Comparing methods with experiment: band gap

olivine-type MgAl2S4: calculated: HSE06@PBE 4.06 eV; GW (G₀W₀@r²SCAN) 4.83 eV; r2SCAN 3.53 eV; PBEsol 2.95 eV; HSE06 4.06 eV | experiment: 4.33 eV (single crystal, 13 K, optical absorption); 4.14 eV (single crystal, 300 K, optical energy gap); 4.33 eV (optical gap, at 13 K, by optical absorption, on a single crystal)
EuCd2P2 (P-3m1): calculated: PBEsol 0.00 eV; LDA 0.00 eV; HSE06 0.93 eV; PBE0 1.54 eV; PBE 0.00 eV | experiment: 1.23 eV (4 K, infrared transmission edge)
rock-salt HfN (Fm-3m): calculated: r2SCAN 0.00 eV; PBEsol 0.00 eV; GW (G₀W₀@PBE) 0.00 eV; HISS 0.00 eV; PBE 0.00 eV | experiment: 0 eV (a metal, no gap)
Y7Rh3 (P63mc): calculated: PBE 0.00 eV; r2SCAN 0.00 eV | experiment: 0 eV (hP20 (Fe3Th7 type), a metal, no gap)
Li2TiTeO6 (Pnn2): calculated: r²SCAN+rVV10 3.00 eV; HSE06 4.23 eV; DD-r²SCANH with spin-orbit coupling 5.22 eV; PBE 2.42 eV; r2SCAN 3.01 eV | experiment: 3.67 eV
Sr2CuO2Cl2 (I4/mmm): calculated: SCAN+rVV10 0.00 eV; HSE06 2.74 eV; PBE 0.00 eV; revPBE+D3 0.00 eV; PBE0 3.50 eV | experiment: 2.0 eV (optical gap, roughly, at the peak of the charge-transfer exciton, at an unstated temperature, from the optical absorption spectrum)
beta-WB (Cmcm): calculated: r2SCAN 0.00 eV; PBE 0.00 eV; LDA 0.00 eV; r²SCAN+rVV10 0.00 eV; LDA (VWN) 0.00 eV | experiment: 0 eV (β, orthorhombic Bf CrB-type, metallic, no gap)
CaPb3 (Pm-3m): calculated: GW (G₀W₀@PBE) 0.00 eV; LDA 0.00 eV; PBE 0.00 eV; r2SCAN 0.00 eV; PBEsol 0.00 eV | experiment: 0 eV (L1_2, a metal, no gap)
PbGeS3 (P21/c): calculated: DD-RSH-CAM with spin-orbit coupling 2.90 eV; PBE 1.82 eV; r2SCAN 2.35 eV; HSE06 2.70 eV; LDA 1.58 eV | experiment: 2.57 eV (monoclinic); 2.4 eV (monoclinic)
SrPtGe3 (I4mm): calculated: r2SCAN 0.00 eV; HSE06 0.00 eV; PBE 0.00 eV; PBEsol 0.00 eV; rVV10 0.00 eV | experiment: 0 eV (BaNiSn3 type, a metal, no gap)
filled beta-cristobalite-type CsTaN2 (Fd-3m): calculated: HSE06 3.14 eV; LDA 2.13 eV; r2SCAN 2.52 eV; PBE 2.14 eV; PBEsol 2.11 eV | experiment: 2.2 eV (powder, diffuse reflectance)
PuCoGa5 (P4/mmm): calculated: r2SCAN 0.00 eV | experiment: 0 eV (HoCoGa5 type, a metal, no gap)